Simulation summary

formula  space group  system  lab value  theory  remark  result
ordered Cd₀.₅Zn₀.₅S  P4̄m2  under 0.5 GPa  -  Stillinger-Weber (force field)  -  cell volume per atom 22.0 A^3/atom
Li₂PtIn  F4̄3m  -  -  PET-OMAD-S (machine-learned potential)  -  Hill shear modulus 20.99 GPa; Hill Young's modulus E_H 57.78 GPa; c11 87.09 GPa; c12 73.48 GPa; c44 42.55 GPa; Poisson's ratio (Voigt–Reuss–Hill average) 0.377
PbTiS₃  P4mm  -  PbTiS3 (tetragonal): density = 5.6 g/cm³ (experimental density)  r²SCAN  -  calculated density 4.765 g/cm³; average nearest-neighbor distance ⟨d_NN⟩ 2.405 Å; lattice parameter along the a axis 4.665 Å; lattice constant c 5.624 Å; avg. 1NN shell distance (S site) 2.380 Å
sodium indate (NaInO₂)  R3̄m  +1% strain along the [0001] axis, no transverse cell relaxation  -  PBEsol  doubtful  hole eff. mass (directional harmonic avg.) 1.440 m₀
rock-salt MgS  Fm-3m  at 10 GPa  -  GW (G₀W₀@PBE)  -  calculated direct band gap 6.198 eV
MoTaC2  P-3m1  on the lattice of MoVC2  -  PBEsol  -  resistivity ρ at 300 K 23.2 μΩ cm
CsCl-type rhodium aluminide  -  -  -  AM05  -  average DOS within approximately ±0.2 eV of the Fermi level 0.263 states/eV per atom; average v_F 5.740 10⁵ m/s; ħω_p (directional average) 4.918 eV; direction-averaged ρλ 17.00 10⁻¹⁶ Ω m²
BeZnS₂  P4̄m2  uniaxial strain ε = -2.4% along [001]  -  PBE  -  cell volume per atom 17.1 A^3/atom
CaSnF₆  Fm3̄m  -  -  vdW-DF-C09  -  cell volume per atom 18.7 A^3/atom
InAuAgSn  P3m1  with the lattice vectors of InAuPdSn  -  PBEsol  -  resistivity ρ at 300 K 11.0 μΩ cm
GaAl₂P₂As  I4̄m2  -  -  PBEsol  without LO-TO splitting  highest optical phonon frequency at Γ 439 cm⁻¹
cubic cadmium telluride  -  -  volume = 34.01 Å³/atom (diffraction)  PBEsol  -  cell volume per atom 34.3 A^3/atom
sphalerite zinc selenide  -  -  shear modulus = 29 GPa (polycrystal, 298 K), Young's modulus = 67 GPa (polycrystal, standard CVD), C11 = 82.6 GPa (298 K), C12 = 48.8 GPa (cubic ZnS structure), C44 = 44.1 GPa (298 K), Poisson's ratio = 0.28 (zinc blende)  PET-OMAD-S (machine-learned potential)  -  Hill shear modulus 27.90 GPa; Hill Young's modulus E_H 72.82 GPa; c11 85.20 GPa; c12 50.91 GPa; c44 38.65 GPa; Poisson's ratio (Voigt–Reuss–Hill average) 0.305
AlB2-type scandium diboride  -  under +1.5% shear between [112̄0] and [0001]  -  PBEsol  -  average DOS within approximately ±0.2 eV of the Fermi level 0.307 states/eV per atom; average v_F 6.067 10⁵ m/s; ħω_p (directional average) 5.659 eV; direction-averaged ρλ 9.736 10⁻¹⁶ Ω m²; E_strain 1.332 meV atom⁻¹; shearing stress 2.921 GPa
In2GaN3  P-3m1  -  -  PBEsol  -  K_0 191 GPa
Hf₄C₃N  Pm3̄m  -  -  r²SCAN  doubtful: it includes the strain energy of another functional's geometry  enthalpy of formation -1.44 eV atom⁻¹